Computed values

LDA gives a sheet of PbSrPI (two layers, turned 180°, Pb over Sr) (remark: doubtful) a WF of 6.10 eV.

PET-MAD-S 1.6 (machine-learned potential) gives trigonal ScBN$_2$ in No. 156 a volume of 10.3 Å³/atom.

PBE predicts that trigonal Sn$_2$SiGeC$_4$ in No. 156 (3 + 3 superlattice) has a density of 5.793 g/cm³, a mean nearest-neighbor separation of 2.005 Å, a unit-cell edge length a of 3.385 Å, a unit cell dimension c of 33.46 Å, a mean bond length at the Si site for 4-fold coordination of 1.996 Å and a mean bond length at the Ge site for 4-fold coordination of 2.037 Å.

PBE gives tetragonal Zn$_4$SSe$_2$Te in No. 121 an E$_{form}$ of -0.65 eV per atom.

PBE+D3(BJ) gives hexagonal ordered HfBr$_{1.5}$Cl$_{1.5}$ in No. 189 (remark: doubtful) a volume of 28.5 Å³/atom.

PBEsol predicts that trigonal FeLi$_2$O$_2$ in No. 164 has a magnetization M of 0.80 μB/atom.

AM05 predicts that rhombohedral FeScBi$_2$O$_6$ in No. 146 (2 + 2 superlattice) has a magnetization M of 0.50 μB/atom.

HSE06@PBE gives a sheet of PtO$_2$ an electron affinity χ of 4.95 eV.

PBE predicts that hexagonal close-packed Mg has a volume of 22.8 Å³/atom. In the lab, it shows a volume of 23.24 Å³/atom (diffraction).

MS2 gives orthorhombic Ni$_2$CrMnAs$_2$ in No. 25 (1 + 1 superlattice) a magnetization M of 0.80 μB/atom.

WC gives hexagonal CrAlTa$_2$Ti$_4$C$_4$ in No. 187 (1 + 1 superlattice) a mean density of states in a window of roughly ±0.4 eV centred on E$_F$ of 0.453 states/eV per atom, a spin polarization ratio near the Fermi energy of 3.46 % and a largest atomic spin magnetic moment of 2.576 μ_B.

PET-OMAD-S (machine-learned potential) gives ScVGaAs in Pmn21 a Voigt–Reuss–Hill shear modulus of 57.41 GPa, a Young's modulus (Voigt–Reuss–Hill average) of 148.1 GPa and a maximum phonon frequency at Γ (simulation cell) of 283.8 cm-1.

PBEsol gives orthorhombic WMoGe$_2$Si$_2$ in No. 65 (1 + 1 superlattice) an E$_{form}$ of -0.27 eV per atom.

LDA predicts that a sheet of ZrS$_2$ (two layers, parallel, S over a deeper S) has a theoretical E$_g$^dir of 1.512 eV.

r2SCANh predicts that Ag4TiSe4 in I-42m has a theoretical bandgap of 2.04 eV.

r²SCAN gives cubic SrTiO3 in Pm-3m a density of 5.084 g/cm³, a mean nearest-neighbor separation of 2.119 Å, a unit-cell edge length a of 3.913 Å and a mean bond length at the Sr site for 12-fold coordination of 2.767 Å. Experiment gives SrTiO3 (Pm-3m) a density of 5.13 g/cm³ (specific gravity) and a = 3.91 Å (single crystal, 298 K, (110)-oriented substrate, X-ray diffraction).

r2SCAN+D3(BJ) gives CsRbCu2S4 in C2/m (2 + 2 superlattice) (remark: doubtful: it includes the strain energy of another functional's geometry) an E$_{form}$ of -0.71 eV per atom.

PBEsol predicts that tetragonal AlGaAg$_2$S$_4$ in No. 82 has an average electron effective mass of 0.18 m0.

MACE-MPA-0 (machine-learned potential) gives orthorhombic ordered PtGe$_{0.5}$Si$_{0.5}$ in No. 31 a volume of 16.0 Å³/atom.

PBEsol gives Ni4Si3Ge in Pm a theoretical bandgap of 0.00 eV.

PBE predicts that Hf2Mo2CN3 in P3m1 has a density of 11.14 g/cm³, a mean nearest-neighbor separation of 2.227 Å, a unit-cell edge length a of 3.002 Å, a unit cell dimension c of 11.51 Å and a mean bond length at the Hf site for 6-fold coordination of 2.293 Å.

revPBE predicts that triclinic Ni2PtRuSi2Ge2 in P1, triclinic ((2,2) superlattice) has an E$_{form}$ of -0.41 eV per atom.

HSE06 predicts that siderite (FeCO$_3$) has a largest atomic spin magnetic moment of 3.704 μ_B. As measured, it has an ordered moment of 5 μB (calcite type, for Fe, neutron diffraction).

SevenNet-l3i5 (machine-learned potential) gives tetragonal ordered ZnS$_{0.5}$Te$_{0.5}$ in No. 115 a volume of 24.8 Å³/atom.

PBEsol gives trigonal CuNiCo in No. 156 a magnetization M of 0.70 μB/atom.

Stillinger-Weber (force field) predicts that CdZn3SeSTe2 in P3m1 (1 + 1 superlattice) has a Voigt–Reuss–Hill shear modulus of 30.65 GPa, a Young's modulus (Voigt–Reuss–Hill average) of 80.77 GPa, an elastic stiffness constant C$_{11}$ of 124.2 GPa, an elastic stiffness constant C$_{12}$ of 61.28 GPa, an elastic stiffness constant C$_{13}$ of 46.28 GPa and an elastic stiffness constant C$_{33}$ of 111.7 GPa.

PBE predicts that a sheet of SnSeTe (two layers, turned 180°, Te over Te) has a mean density of states in a window of roughly ±0.2 eV centred on E$_F$ of 0.283 states/eV per atom.

WC predicts that tetragonal Ni$_4$GaGeAl$_2$ in No. 123 (1 + 1 superlattice) has a mean density of states in a window of roughly ±0.4 eV centred on E$_F$ of 0.394 states/eV per atom.

PBEsol predicts that LiAsSe2 in Cm has an average electron effective mass of 0.09 m0.

HSE06 predicts that a sheet of InTe (two layers, parallel, Te over Te) has a theoretical E$_g$^dir of 1.895 eV.

SevenNet-0 (machine-learned potential) gives LaYAl2O6 in R-3 (2 + 2 superlattice) a volume of 10.8 Å³/atom.

PET-OMat-S+D3(BJ) (machine-learned potential) predicts that a sheet of GaInSTe (two layers, parallel, S over Ga) has a binding energy per unit area between the two layers of 0.313 J/m2.